Computed values

With DFT-PBE, we obtain for cubic NiZrF₆ in Fm3̄m a lattice parameter a of 8.073 angstrom, a ρ of 3.332 g/cm3 and a nearest-neighbor distance averaged over all atoms of 2.014 angstrom.
Calculations on monoclinic W₆MoN₇ in Cm (under uniaxial strain of -0.5% in the [010] direction) with DFT-PBE yield a lattice parameter a of 7.636 angstrom, a lattice constant b of 2.853 angstrom, a lattice constant c of 13.23 angstrom, a ρ of 14.95 g/cm3, a nearest-neighbor distance averaged over all atoms of 2.178 angstrom and a shortest bond length from N to its first coordination sphere of 2.152 angstrom.
With DFT-PBEsol, we obtain for InGaNAs in P3m1 a density of electronic states g(E) within roughly 0.2 eV on either side of the Fermi level of 0.111 states/eV per atom.
Calculations on an atomically thin sheet of GaSe (gallium monoselenide) (+0.8% equibiaxial in-plane strain) with PET-MAD-S 1.6 (machine-learned potential) yield an energy relative to the unstrained structure of 1.173 meV per atom and an avg. in-plane σ_2D (tension > 0) of 0.750 N/m.
With PET-MAD-S 1.6 (machine-learned potential), we obtain for monoclinic Zr₂Ti₂NbN₅ in C2/m (biaxial ε_∥ = -3%, (001) plane) a volume of 10.4 Å3/atom.
Calculations on delta-H₃AlO₃ with DFT-PBE yield a lattice parameter a of 5.116 angstrom, a lattice constant b of 5.156 angstrom, a lattice constant c of 7.291 angstrom, a ρ of 2.693 g/cm3, a nearest-neighbor distance averaged over all atoms of 1.127 angstrom and a shortest bond length from H to its first coordination sphere of 0.986 angstrom. In the lab, H3AlO3 (P212121) shows a = 5.063 Å (neutron diffraction, on the paper's own axes). In the lab, H3AlO3 (gibbsite, γ, P21/c) shows a density of 2420 kg/m³, or 2.42 g/cm³ (293 K).
Calculations on monoclinic Ta₃IrO₈ in P2/m with DFT (LDA) yield a calculated E_g of 0.00 eV.
With GFN1-xTB (tight binding), we obtain for 2H-carborundum (under uniaxial strain of -1% in the [11̄00] direction) a volume of 11.2 Å3/atom. Experiment gives unstrained SiC (P63mc) a volume of 10.34 Å³/atom (diffraction).